First-principles data

r²SCAN run on CrSiAsO [#26] finished: net magnetization = 0.00 μB per atom
r²SCAN run on thallium plutonium oxide TlPu3O9 [#65] finished: net magnetization = 0.00 μB per atom
r2SCAN+rVV10 run on barium palladium phosphide Ba6PdP2 [#12] finished: net magnetization = 0.00 μB per atom
r2SCAN+rVV10 run on actinium bromide Ac2Br5 [#11] finished: net magnetization = 0.00 μB per atom
r²SCAN run on Y-Zr compound YZr3 [#187] finished: net magnetization = 0.00 μB per atom
r²SCAN run on PaCeN2Se [#8] finished: net magnetization = 0.20 μB per atom
r²SCAN run on rubidium lithium mercury fluoride Rb2LiHg3F12 [#148] finished: net magnetization = 0.17 μB per atom
r²SCAN run on Ca5Ge2Bi [#140] finished: net magnetization = 0.00 μB per atom
revPBE run on inverse spinel Fe2CoO4 [#74] finished: net magnetization = 0.43 μB per atom [measured: Fe2CoO4 (spinel, Fd-3m): saturation moment per atom 0.529 μB]
optB88-vdW run on α-IrLi2O3 finished: net magnetization = 0.00 μB per atom
r2SCAN+rVV10 run on Ag2Cl13 [P-1] finished: net magnetization = 0.00 μB per atom
r2SCAN+rVV10 run on copper palladium sulfide CuPdS4 [#2] finished: net magnetization = 0.00 μB per atom
r²SCAN run on Ca-Zn-Al compound Ca8ZnAl2 [#12] finished: net magnetization = 0.00 μB per atom
r²SCAN run on La-Zn-Al compound La2ZnAl2 [#12] finished: net magnetization = 0.00 μB per atom
r²SCAN run on lithium bismuth neptunium sulfide Li3Bi3NpS8 [#166] finished: net magnetization = 0.00 μB per atom
r2SCAN+rVV10 run on La4GeP2 [#63] finished: net magnetization = 0.00 μB per atom
r²SCAN run on rubidium potassium bismuth fluoride RbKBiF6 [#163] finished: net magnetization = 0.00 μB per atom
r2SCAN+rVV10 run on O2RhF6 [#2] finished: net magnetization = 0.11 μB per atom
r2SCAN+rVV10 run on Cs8Au3I4 [C2/m] finished: net magnetization = 0.00 μB per atom
r²SCAN run on potassium neptunium oxide K3Np2O7 [#5] finished: net magnetization = 0.00 μB per atom
r2SCAN+rVV10 run on plutonium antimonide PuSb [#123] finished: net magnetization = 2.88 μB per atom [measured: PuSb (Fm-3m): net moment 0.335 μB/atom (by magnetisation measurements)]
r2SCAN+U run on Mn2CaAsO4 [#5] finished: net magnetization = 0.00 μB per atom
r²SCAN run on CaBiB2O6 [#148] finished: net magnetization = 0.00 μB per atom
PBE+D3 run on eta-Ni2Ti4O (remark: in its own antiferromagnetic order) finished: net magnetization = 0.00 μB per atom
r2SCAN+U run on calcium manganese chromium oxide Ca2MnCrO6 [#2] finished: net magnetization = 0.10 μB per atom
r²SCAN run on YScIrO6 [P-31c] finished: net magnetization = 0.00 μB per atom
r²SCAN run on Ba-Pt-Ag compound Ba12PtAg6 [#148] finished: net magnetization = 0.00 μB per atom
r²SCAN run on BaCa2LaNi [P4/mmm] finished: net magnetization = 0.00 μB per atom
r²SCAN run on ordered Sr2Cd0.5Zn0.5 [#123] finished: net magnetization = 0.00 μB per atom
r2SCAN+rVV10 run on Ba6AsN [C2/m] finished: net magnetization = 0.00 μB per atom
r2SCAN+rVV10 run on Ba7SeS5 [#63] finished: net magnetization = 0.00 μB per atom
r2SCAN+rVV10 run on barium iridium silicide BaIrSi [#129] finished: net magnetization = 0.00 μB per atom